Mn2V2O7 in C2/m | PBE0 | largest atomic spin magnetic moment 3.974 μ_B; vs experimental value: Mn2V2O7 (alpha, triclinic, P-1): ordered moment = 5.19 μB (single crystal, for Mn, 4 K, single-crystal neutron diffraction refinement)
In1 N1(1 1 0) in F-43m, 3.6 Å thick | LDA | theoretical E_g 1.10 eV; vs experimental value: bulk In1 N1 (zincblende, F-43m): band gap = 0.61 eV (direct)
face-centered cubic Pd(0 0 1), 13.7 Å thick | r2SCAN | specific surface energy 1.74 J m-2; vs experimental value: Pd (fcc, Fm-3m): mean surface energy = 2.1 J/m²
Ge1 N2 O1 Si1(0 1 0) in Cm, 4.5 Å thick | r2SCAN+rVV10 | EA 5.34 eV
Ga1 In1 O6 Sc2 in P-3m1 | MACE-MPA-0 (machine-learned potential) | bulk modulus B 148 GPa
Bi1 Na1 Se2(0 0 1) in Fd-3m, 6.0 Å thick | LDA | theoretical min. direct gap 1.676 eV
hcp Cu(0001) in P6_3/mmc, 6.2 Å thick | PBEsol | specific surface energy 1.65 J m-2; vs experimental value: Cu (Fm-3m): mean surface energy = 1.725 J/m² (crystal-vapour)
delta-Pd2Al3 in P-3m1, neutral Pd vacancy, 30-atom cell, Al-rich | r2SCAN | defect formation energy 0.81 eV
Nb1 Se3 Te1 W1 in P3m1 | rVV10 | length of lattice vector a 3.478 Å | c-axis length 13.40 Å
Ag1 Bi1 Cr1 Mo1 O8 in I-4 | PBE | ΔH_mix relative to AgBiCr2O8 (I-4) and AgBiMo2O8 (I-4) -3.792 meV per atom
Al7 As2 P2 Sb3 in Cm, selenium at the arsenic position (Se_As) (site 1 of 2), 1 in every 6 substituted | HSE06 (remark: doubtful) | net spin magnetic moment per cell 1 μ_B
TaAg3 in Pm-3m | PBE | length of lattice vector a 4.166 Å | volumetric mass density 11.59 g/cc | mean nearest-neighbour distance 2.946 Å | shortest interatomic distance d_min 2.946 Å
Bi2 Sb4 Se2 Te7 in C2/m | PET-OMat-S+D3(BJ) (machine-learned potential) (remark: without LO-TO splitting) | maximum zone-center phonon frequency (no LO-TO splitting) 168 cm-1
Mg4 O8 Si1 Sn1 in F-43m | PBEsol | average electronic part of the relative permittivity 3.449 | n_∞ (orientational average) 1.857 | birefringence n_∥ − n_⊥ relative to the optic axis 0.000
4H-SnS2, 2D sheet, 2 monolayers | PBEsol+D3(BJ) | theoretical E_g 1.38 eV; vs experimental value: bulk SnS2 (4-layer polytype, P63mc): band gap = 2.22 eV (optical absorption)
2H-TaS2 in P63/mmc, sheet, 3 layers | AM05 | density of states N(E) averaged over approximately E_F ± 0.2 eV 0.730 states/eV per atom